First-principles data

formula; symmetry; case; functional; remark; result; experiment
CS14; R-3m; -; HSE06+D3(BJ); -; volume 24.8 Å³/atom; volume 25.30 Å³/atom (diffraction)
Pd3ScIn2; P4/mmm, tetragonal; -; BEEF-vdW; without LO-TO splitting; highest phonon wavenumber at q = 0 (without LO–TO splitting) 225 1/cm; -
TaGaSrO5; C2/c, monoclinic; +0.75% uniaxial strain along [010]; DFT-PBEsol; -; CBM effective mass 0.65 m0; -
TiHfAsSb; P63mc, hexagonal; -; DFT-HSE06; -; E_form -0.73 eV atom⁻¹; -
L12 Ni3Pt; Pm-3m, cubic; +2% biaxial strain in the (111) plane, other dimensions held; DFT-r2SCAN; -; "average DOS within approximately ±0.2 eV of the Fermi level 1.192 states/eV per atom; ⟨vF⟩ 2.971 10⁵ m/s; spin polarization ratio near the Fermi energy -74.10 %; maximum local spin moment 0.944 Bohr magnetons"; -
Al4Ga2P5As; Cm, monoclinic; -; DFT-PBEsol; -; volume 20.7 Å³/atom; -
Mg3P2; C2/m, monoclinic; -2.4% biaxial strain in the (001) plane, other dimensions held; DFT-r2SCAN; -; computed minimum direct energy gap 2.410 eV; unstrained Mg3P2 (Ia-3): band gap 1.6 eV (approximate value)
FeLaMg2Ba; P4/mmm, tetragonal; Pmmm order; PBEsol+DMFT; -; "largest long-lived d-shell local moment in the paramagnetic state 0.534 Bohr magnetons; largest instantaneous d-shell moment m_inst 1.769 Bohr magnetons; effective mass enhancement 1.310"; -
Ti2Zr2Si3GeTe4; C2, monoclinic; -; DFT-PBEsol; -; "average DOS within approximately ±0.4 eV of the Fermi level 0.267 states/eV per atom; relative energy vs. Fmm2 ordering -2.338 meV/atom"; -
FeBaSO6; P312, trigonal; -; DFT-r2SCAN; -; compression modulus 127 GPa; -
PbBa2Te3; P-3m1, trigonal; -; PBE0-1/3; -; computed minimum direct energy gap 3.361 eV; -
Al2Mn3PdZr2; P3m1, trigonal; -; DFT-r2SCAN; -; computed band gap 0.00 eV; -
Sn2AgNiPd4; Pmmm, orthorhombic; -; DFT-r2SCAN; -; computed band gap 0.00 eV; -
TiZrHfSe6; Cm, monoclinic; -; rev-vdW-DF2; -; volume 23.8 Å³/atom; -
Co2LaSiN; Cmcm, orthorhombic; -; MACE-MPA-0 (machine-learned potential); -; "Hill shear modulus 63.70 GPa; E_Hill 164.4 GPa; Poisson's ratio (Voigt–Reuss–Hill average) 0.290; longitudinal wave velocity of the polycrystalline aggregate 5.448 km/s; transverse sound velocity vt of the polycrystalline aggregate 2.961 km/s; elastic Debye temperature θD 411.4 K"; -
PbCaCl4; C2/m, monoclinic; -; rSCAN; doubtful; directional harmonic mean hole mass ⟨1/mh*⟩⁻¹ 0.956 m0; -